formula & symmetry & system & theory & remark & result & experiment \\
\hline
rock-salt niobium carbide & Fm-3m & - & DFT-LDA & without LO-TO splitting & highest phonon wavenumber at q = 0 (without LO–TO splitting) 551 cm^-1 & zone-centre TO phonon = 17 THz (zone-centre optical mode, TO and LO not distinguished) \\
zinc-blende gallium arsenide & F-43m & - & optB88-vdW & - & effective isotropic shear modulus μ 40.2 GPa; Young's modulus of a randomly oriented polycrystal 98.9 GPa; effective isotropic Poisson ratio 0.231; elastic modulus C11 98.6 GPa; elastic modulus C12 42.6 GPa; elastic modulus C13 42.6 GPa & shear modulus = 48.8 GPa (zincblende, isotropic polycrystal average), Young's modulus = 116 GPa, Poisson's ratio = 0.24, C11 = 118 GPa (zincblende), C12 = 53.2 GPa (zincblende, single crystal, pure) \\
Cs2In2(Te4O10)(TeO3)2 & P-1 & - & B3LYP & - & lattice parameter a 5.904 Å; unit-cell edge length b 8.093 Å; lattice parameter c 11.512 Å; angle between the b and c axes 79.32 deg; β angle 89.65 deg; angle between the a and b axes 71.99 deg & - \\
SmBiW2O9 & Pnma & - & DFT (PBE) & - & enthalpy of formation -2.32 eV/atom & - \\
demicheleite-(Cl) (bismuth sulfochloride) & - & - & rVV10 & - & average volume per atom 26.4 Å³ per atom & volume = 25.33 Å³/atom (diffraction) \\
rock-salt strontium selenide & - & - & r²SCANh & - & elastic modulus C33 105 GPa; elastic modulus C44 23.3 GPa; elastic modulus C66 23.3 GPa & - \\
potassium tetrasilicate (K2Si4O9) & P63/m & - & vdW-DF-cx & - & enthalpy of formation -2.73 eV/atom & K2Si4O9 (phase not stated): formation enthalpy = -1035 kcal/mol (298 K, crystalline, from the elements) \\
wurtzite ZnO & P63mc & - & r²SCAN+rVV10 & - & average volume per atom 11.7 Å³ per atom & volume = 11.90 Å³/atom (293 K, diffraction) \\
K2Sn2S5 & C2/c & - & vdW-DF-cx & - & average volume per atom 26.2 Å³ per atom & - \\
fluorite-type strontium chloride & Fm-3m & - & vdW-DF-cx & - & compression modulus 37 GPa & bulk modulus = 34.3 GPa (195 K, from ultrasonic pulse-echo elastic constants) \\
Cs2Hg3I8 & Cm & - & HSE06 hybrid DFT & it relaxed far from the starting structure & average volume per atom 51.5 Å³ per atom & volume = 45.23 Å³/atom (294 K, diffraction) \\
CaF2 & Fm-3m & - & PBE0 & - & average volume per atom 13.6 Å³ per atom & volume = 13.50 Å³/atom (100 K, diffraction) \\
Li2In2GeSe6 & Cc & lattice parameters and atomic positions from r2SCAN+rVV10 & CAM-B3LYP & - & theoretical Eg^dir 4.77 eV & band gap = 2.3 eV (powder) \\
KYbSiS4 & P21 & - & r2SCAN meta-GGA & - & enthalpy of formation -1.50 eV/atom & - \\
filled skutterudite LaFe4Sb12 & - & - & PBE0 & - & enthalpy of formation -0.09 eV/atom & - \\
Fe2Mo3O8 & P63mc & - & HSE06+D3 & D3 may have made this false & lattice parameter a 5.714 Å; lattice parameter c 10.097 Å & a = 5.773, c = 10.054 Å (diffraction) \\
jamesonite Pb4FeSb6S14 & - & - & revPBE+D3 & D3 may have made this false & enthalpy of formation -0.45 eV/atom & - \\
CrB-type niobium monoboride & Cmcm & - & DFT (PBEsol) & - & lattice parameter a 3.277 Å; unit-cell edge length b 8.690 Å; lattice parameter c 3.152 Å & a = 3.298, b = 8.724, c = 3.166 Å (diffraction, on the paper's own axes) \\
defect chalcopyrite HgIn2Te4 & I-4 & - & HSE06, corrected for spin-orbit coupling & - & theoretical VBM–CBM gap 1.00 eV & band gap = 0.86 eV (defect chalcopyrite, 298 K, structure assignment uncertain) \\
Na6Si3OS8 & P21/c & - & rev-vdW-DF2 & - & average volume per atom 21.8 Å³ per atom & - \\
rock-salt lithium iodide & - & - & rVV10 & - & lattice parameter a 6.006 Å & a = 6.01 Å (rock salt) \\
gamma-silver iodide & - & - & r²SCAN0 & - & ε∞ 4.07 & electronic permittivity = 4.72 (zinc blende) \\
δ-NaAsSe2 & - & - & r2SCAN meta-GGA & - & enthalpy of formation -0.65 eV/atom & - \\
cesium silver bismuth bromide double perovskite & - & - & SCAN & - & compression modulus 26 GPa & bulk modulus = 27.3 GPa \\
Cs2CdSn3Se8 & P212121 & lattice parameters and atomic positions from r2SCAN+rVV10 & r²SCANh & - & theoretical VBM–CBM gap 2.07 eV & band gap = 2.16 eV (orthorhombic) \\
Th3P4-type La3S4 & - & - & r2SCAN meta-GGA & - & lattice parameter a 8.758 Å & a = 8.72 Å \\
cubic perovskite potassium manganese fluoride & - & - & r²SCAN+D4 & in its own antiferromagnetic order & net spin moment 0.00 μB per atom & - \\
Cs2W3O9(TeO3) & P63 & - & revTPSS & - & effective isotropic shear modulus μ 25.1 GPa; Young's modulus of a randomly oriented polycrystal 64.1 GPa; effective isotropic Poisson ratio 0.278; elastic modulus C11 148 GPa; elastic modulus C12 57.2 GPa; elastic modulus C13 23.6 GPa & - \\
Al & Fm-3m & - & revPBE & - & elastic modulus C33 110 GPa; elastic modulus C44 32.5 GPa; elastic modulus C66 32.5 GPa & C44 = 28 GPa (fcc, single crystal, 298 K) \\
YSAG (yttrium scandium aluminum garnet) & - & - & vdW-DF3-opt2 & - & average volume per atom 11.7 Å³ per atom & volume = 11.55 Å³/atom (diffraction) \\
Ni2ZrAl & Fm-3m & - & r2SCAN meta-GGA & - & lattice parameter a 6.081 Å & a = 6.12 Å \\
ErAu & Pm-3m & - & MACE-MPA-0 (a learned potential that was trained on PBE), at its own relaxed structure and not DFT's & - & enthalpy of formation -0.89 eV/atom & - \\